DFT results

When GaAlO$_3$ in R32, No. 155 (+1.5% (0001) biaxial strain, out-of-plane dimension fixed) is calculated with HSE06@PBE, the calculated energy gap is 5.43 eV. When GaAlO3 (alloy, R-3c) is measured, the band gap is 6.45 eV (film, XPS energy-loss onset).

When niobium indium carbide MAX phase is calculated with PW91, the calculated energy gap is 0.00 eV. Experimentally, it has a band gap of 0 eV (a metal, no gap).

When Sn$_2$GeSe$_3$ in P$\bar{3}$m1, No. 164 ([11$\bar{2}$0]–[0001] shear strain: +3%) is calculated with WC, the calculated energy gap is 0.00 eV.

We ran HSE on gadolinium orthogallate (GdGaO$_3$) in C2/m, No. 12 and found that its calculated energy gap is 4.29 eV.

We ran HSE06@PBE on zinc metastannate (ZnSnO$_3$) in C2/m, No. 12 (+3% [001] uniaxial strain) and found that its calculated energy gap is 2.82 eV. When ZnSnO3 (phase not stated) is measured, the band gap is 3.5 eV (1e+20 carriers per cm³).

When AgInI$_2$ in I4/mcm, No. 140 (+2% equibiaxial strain in (110)) is calculated with HSE06@PBE, the calculated energy gap is 1.45 eV.

When gallium antimonide (GaSb) in I$\bar{4}$m2, No. 119 is calculated with HSE06+D3(BJ), the calculated energy gap is 0.00 eV. In experiments on GaSb (sphalerite, F-43m), the band gap is 0.72 eV (at Γ).

We ran HSE06@PBE on Li$_3$SI in R3, No. 146 and found that its calculated energy gap is 4.49 eV.

We ran rSCAN on Hf$_5$NbC$_3$N$_3$ in P3m1, No. 156 (+1% equibiaxial strain in (0001)) and found that its calculated energy gap is 0.00 eV.

We ran WC on Hf2MoNbN4 in P-6m2 and found that its calculated energy gap is 0.00 eV.

When silica (SiO$_2$) in Ima2, No. 46 (+1.6% equibiaxial strain in (001)) is calculated with GLLB-SC, the calculated energy gap is 10.29 eV. Experimentally, unstrained SiO2 (phase not stated) has a band gap of 9.0 eV (indirect).

We ran r²SCAN on LiHTa$_2$O$_6$ in R3, No. 146 (under 5 GPa) and found that its calculated energy gap is 3.90 eV.

When cubic Ag2O in Pn-3m (at 2 GPa) is calculated with r²SCAN, the calculated energy gap is 0.27 eV. Experiment gives Ag2O (Pn-3m) at ambient pressure a band gap of 1.2 eV (300 K).

When a sheet of ordered W$_{0.25}$Mo$_{0.75}$O$_3$ (uniaxial strain of +1% in the sheet plane, transverse to the shortest primitive vector) is calculated with r²SCAN, the calculated energy gap is 0.33 eV.

When ordered W$_{0.75}$Mo$_{0.25}$Se$_2$ in Imm2, No. 44 (-0.75% equibiaxial strain in (010)) is calculated with GGA-PBE, the calculated energy gap is 0.85 eV.

When Sn$_3$GeSi$_2$N$_8$ in Pm, No. 6 (+1.5% equibiaxial strain in (100)) is calculated with PBE0@PBE, the calculated energy gap is 3.16 eV.

When W$_2$TeO$_9$ in Cmmm, No. 65 ([001]–[010] shear strain: +1.5%) is calculated with PBE0@PBE, the calculated energy gap is 2.87 eV.

We ran GW (G0W0 from PBE) on HfAsI in P3m1 (+2% biaxial strain in the (0001) plane) (remark: doubtful: the step to a band edge, which was taken from another method's bands, may not hold here) and found that its calculated energy gap is 1.79 eV.

We ran PBE0@PBE on ordered Si$_{1.5}$Ge$_{1.5}$N$_4$ in Pm, No. 6 and found that its calculated energy gap is 5.30 eV.

When ordered Sn$_{0.5}$Ge$_{0.5}$O$_2$ in Cmmm, No. 65 (+0.8% [100] uniaxial strain) is calculated with GGA-PBE, the calculated energy gap is 0.58 eV.

We ran GGA-PBE on SiZrTa2O8 in P-4m2 and found that its calculated energy gap is 0.00 eV.

When Sn$_3$Ge$_4$Se$_4$Te$_3$ in R3m, No. 160 (+2.4% (0001) biaxial strain, out-of-plane dimension fixed) is calculated with GGA-PBEsol, the calculated energy gap is 0.29 eV.

When MgInAlO$_4$ in R3m, No. 160 (under 4.5 GPa) is calculated with HSE, the calculated energy gap is 4.26 eV.

When AlB$_3$N$_4$ in Imm2, No. 44 (under 6 GPa) is calculated with PBE0, the calculated energy gap is 5.11 eV.

We ran GGA-PBEsol on indium arsenide (InAs) in Cmcm, No. 63 and found that its calculated energy gap is 0.00 eV. In experiments on InAs (zinc blende, F-43m), the band gap is 0.36 eV.

We ran HSE06@PBE on Hf3ZrO8 in I-42m (+3% biaxial strain in the (100) plane) and found that its calculated energy gap is 6.21 eV.

We ran PBE+D3(BJ) on InBNSb in Cm (at 1.5 GPa) and found that its calculated energy gap is 0.00 eV.

When tetragonal zirconia is calculated with GGA-PBE, the calculated energy gap is 4.05 eV. When it is measured, the band gap is 5.8 eV (tetragonal).

When rocksalt lithium hydride is calculated with HSE06@PBE, the calculated energy gap is 3.98 eV.

When PdNi$_6$Cu$_2$Sn$_3$ in P$\bar{3}$m1, No. 164 is calculated with r2SCAN+rVV10, the calculated energy gap is 0.00 eV.

We ran PBEsol0 on cubic Li3Bi in Fm-3m (-2.25% uniaxial strain along [111]) and found that its calculated energy gap is 1.29 eV. In the lab, unstrained Li3Bi (Fm-3m) shows a band gap of 0.7 eV (thermal gap).

We ran GGA-PBE on HfZr$_3$Mo$_2$N$_6$ in P$\bar{3}$m1, No. 164 (-0.5% equibiaxial strain in (11$\bar{2}$0)) and found that its calculated energy gap is 0.00 eV.